First-principles data

Compound, Space group, Case, Theory, Remark, Top optical phonon [cm⁻¹], measured
Zr2Si2TeSe, "P4mm, no. 99", "+2% biaxial strain in the (110) plane, other dimensions held", DFT (PBEsol), without LO-TO splitting, 328, -
ScSi2, "P6/mmm, no. 191", -, MACE-MPA-0 (machine-learned potential), without LO-TO splitting, 443, -
MgLu2SiO6, "R-3, no. 148", -, DFT (r2SCAN), without LO-TO splitting, 782, -
InGa2Al2P5, "Cm, no. 8", -, PET-OMat-S (machine-learned potential), without LO-TO splitting, 426, -
PtNi3Ge2Si2, Amm2, -, SevenNet-0 (machine-learned potential), without LO-TO splitting, 325, -
Sc6O, "P-31m, no. 162", -4.5% uniaxial strain along [0001], DFT (r2SCAN), without LO-TO splitting, 374, -
SnO2, "Pbca, no. 61", +1% biaxial strain in the (001) plane, DFT (PBEsol), without LO-TO splitting, 691, "unstrained SnO2 (rutile, P42/mnm): highest zone-centre phonon 782 cm⁻¹ (single crystal, B2g)"
CaRhAl4Si2, "P4/mmm, no. 123", -, PET-OMat-S (machine-learned potential), without LO-TO splitting, 414, -
InGa3PSb3, "Pmm2, no. 25", -, DFT (PBEsol), without LO-TO splitting, 302, -
Na7SbO6, R3, -, r2SCAN+D3(BJ)-ATM, without LO-TO splitting, 606, -
2H-TaS2, "P63/mmc, no. 194", -1.5% biaxial strain in the (0001) plane, rVV10, without LO-TO splitting, 387, "unstrained TaS2 (2H, P63/mmc): highest zone-centre phonon 404 cm⁻¹ (single crystal, 300 K, Raman spectroscopy)"
Zr2MoAu, Fm-3m, +2% biaxial strain in the (001) plane, DFT (PBEsol), without LO-TO splitting, 202, -
GaAl4AsSb4, "R3m, no. 160", -, PET-OMAD-S (machine-learned potential), without LO-TO splitting, 348, -
Co2NiSi3P6, C2, -2.4% biaxial strain in the (010) plane, SevenNet-0 (machine-learned potential), doubtful: it relaxed to a cell whose proportions differ from the given one's by over 8%; without LO-TO splitting, 459, -
In4AlPAs4, "R3m, no. 160", -2% uniaxial strain along [11-20], PET-OMat-S (machine-learned potential), without LO-TO splitting, 343, -
Al2NP, "Pmn21, no. 31", at 6 GPa, DFT (PBEsol), without LO-TO splitting, 652, -